{"compound": "tetragonal GeLi2MgS4", "space_group": "#82", "system": "substitutional antimony impurity at the germanium site, on 1 of 5 sublattice sites", "method": "HSE", "computed largest energy gap near the Fermi level [eV]": 1.973, "computed E_gap (HOMO-LUMO) [eV]": 1.006, "total spin magnetic moment of the cell [μB]": 1, "maximum spin magnetic moment on a single atom [μB]": 0.153}
{"compound": "rhombohedral Mg5O8Zn3", "space_group": "#166", "system": "substitutional copper impurity at the magnesium site (site 2 of 3), 20% Cu-doped", "method": "HSE", "computed largest energy gap near the Fermi level [eV]": 3.489, "computed E_gap (HOMO-LUMO) [eV]": 3.489, "total spin magnetic moment of the cell [μB]": 1, "maximum spin magnetic moment on a single atom [μB]": 0.741}
{"compound": "rhombohedral H6Na4Ru", "space_group": "#167", "method": "HSE", "computed largest energy gap near the Fermi level [eV]": 3.411, "computed E_gap (HOMO-LUMO) [eV]": 3.411}
{"compound": "cubic CaO3Si perovskite", "method": "GGA-PBEsol", "computed largest energy gap near the Fermi level [eV]": 3.931, "computed E_gap (HOMO-LUMO) [eV]": 3.931}
{"compound": "orthorhombic MgO3Zn2", "space_group": "#31", "system": "neutral vacant magnesium site, calculated in a cell of 48 atoms", "method": "HSE", "computed largest energy gap near the Fermi level [eV]": 2.244, "computed E_gap (HOMO-LUMO) [eV]": 0.161, "total spin magnetic moment of the cell [μB]": 2, "maximum spin magnetic moment on a single atom [μB]": 0.424, "expt.": "MgO3Zn2 (alloy, P63mc): band gap 3.99 eV (film, optical transmission)"}
{"compound": "fergusonite O4TaY", "space_group": "#15", "system": "substitutional palladium impurity at the yttrium site, on 1 of 4 sublattice sites", "method": "HSE", "computed largest energy gap near the Fermi level [eV]": 2.244, "computed E_gap (HOMO-LUMO) [eV]": 2.244, "total spin magnetic moment of the cell [μB]": 1, "maximum spin magnetic moment on a single atom [μB]": 0.652, "expt.": "undoped O4TaY (C2/c): band gap 5.0 eV (transmittance)"}
{"compound": "monoclinic PtS3SeSn", "space_group": "#12", "system": "neutral sulfur-on-selenium antisite defect, calculated in a cell of 48 atoms", "method": "HSE", "computed largest energy gap near the Fermi level [eV]": 1.581, "computed E_gap (HOMO-LUMO) [eV]": 1.581}
{"compound": "monoclinic CrHO2", "space_group": "#9", "method": "DD-r2SCANH", "computed largest energy gap near the Fermi level [eV]": 4.476, "computed E_gap (HOMO-LUMO) [eV]": 4.476, "maximum spin magnetic moment on a single atom [μB]": 2.870, "expt.": "CrHO2 (phase not stated): optical gap 3.0 eV (n-type inner layer of passive film on Cr, pH 8.5 buffer, photocurrent spectroscopy)"}